Task: estimate the OFR2 result for Ag3TlGa2Te6 (I-4) (remark: doubtful: it includes the strain energy of another functional's geometry).
Answer: formation energy -0.2 eV/atom

Q: What does SevenNet-l3i5 (machine-learned potential) give for Nb4V2Mo3 (P-3m1) (+1% biaxial strain in the (0001) plane)?
A: The volume is 17 Å³/atom.

Task: estimate the SCAN result for BaSiF6 (R-3) (lattice fixed to that of SrSiF6).
Answer: calculated smallest direct gap 8.707 eV

Task: estimate the OFR2 result for PuSb (P4/mmm).
Answer: volume 26 Å³/atom
Experiment gives PuSb (Fm-3m) a volume of 30.15 Å³/atom (diffraction).

Q: What does r2SCAN+D3(BJ) give for Hf2Sn3S4Se6 (P3m1) (ε_biax = +1.5% in the (0001) plane)?
A: The strain normal to the (0001) plane is -1.004 %.

Q: What does r2SCAN+D3(BJ) give for C9H6AuClN3PS3 (P-1) (under 4 GPa pressure)?
A: The calculated band gap is 2.8 eV.

Q: What does SevenNet-0 (machine-learned potential) give for LiLuRhSb (F-43m) (lattice fixed to that of LiScRhSb)?
A: The bulk modulus is 151 GPa.

Task: estimate the vdW-DF3-opt2 result for Pt2In3 (P-3m1).
Answer: density of states within about 0.2 eV of the Fermi level 0.264 states/eV per atom

Task: estimate the DFT-LDA result for B1 CaS.
Answer: hole mass (harmonic mean over directions) 0.473 m_e

Q: What does PET-MAD-S 1.6 (machine-learned potential) give for Hf2Ti2IrCu (P4/mmm)?
A: The bulk modulus is 141 GPa.

Q: What does HISS give for CrSnS2 (R-3m) (120° spiral spin structure)?
A: The magnetic moment is 0.0 μB/atom.

Q: What does mBEEF give for Mn2PdAuSb2 (P-4m2)?
A: The magnetic moment is 1.5 μB/atom.

Task: estimate the DD-RSH-CAM result for Sr2Y2O5 (P4/mmm).
Answer: onset of strong absorption (10 per μm) 6.567 eV, reflectance at 589 nm 8.602 %, refractive index at 589 nm 1.830, extinction coefficient at 589 nm 0.000, refractive index at 193 nm 2.315 and extinction coefficient at 193 nm 0.104

Q: What does GW (G0W0 from r2SCAN) give for GaAl4N5 (I-4) (+1% axial strain in the [110] direction)?
A: The calculated band gap is 4.8 eV.

Task: estimate the GGA-PBEsol result for CaBiTe2Br (C2/m).
Answer: hole mass (harmonic mean over directions) 1.532 m_e

Q: What does r²SCAN give for Sr2LuBiO6 (C2/m) (remark: doubtful)?
A: The hole mass (harmonic mean over directions) is 1.279 m_e.

Task: estimate the rVV10 result for Sn4H6Cl10Si4 (P-1) (remark: without LO-TO splitting).
Answer: highest zone-center phonon 1850 cm-1

Q: What does r²SCAN give for InSiP (R3m) (remark: doubtful)?
A: The electron effective mass is 0.19 m_e.

Q: What does DD-PBE0 give for BaZrO3 (I4/mcm) (+2.25% shear, axes [110] and [001])?
A: The calculated band gap is 5.0 eV.
In the lab, unstrained BaZrO3 (Pm-3m) shows a band gap of 5.02 eV (powder, diffuse reflectance).

Task: estimate the LAK result for WTi2IrO8 (Cmm2) (+1.5% axial strain in the [001] direction).
Answer: density of states within about 0.4 eV of the Fermi level 0.246 states/eV per atom

Task: estimate the DFT-LDA result for CaCrRh2 (P4/mmm) (under 6 GPa pressure).
Answer: density of states within about 0.2 eV of the Fermi level 1.178 states/eV per atom, mean Fermi velocity 2.401 10⁵ m/s, largest spin moment on one atom 0.000 μB and spin polarisation near the Fermi level 29.12 %

Task: estimate the PET-OMAD-S (machine-learned potential) result for Mg4GaSn5 (P4/mmm) (+2% uniaxial strain along [110]).
Answer: energy relative to the unstrained cell 0.424 meV/atom and uniaxial stress, positive in tension 0.304 GPa

Task: estimate the HSE result for Au3InSn2 (P6/mmm).
Answer: calculated band gap 0.0 eV

Q: What does GGA-PBEsol give for InLaGe2O7 (C2/m)?
A: The electron effective mass is 0.36 m_e.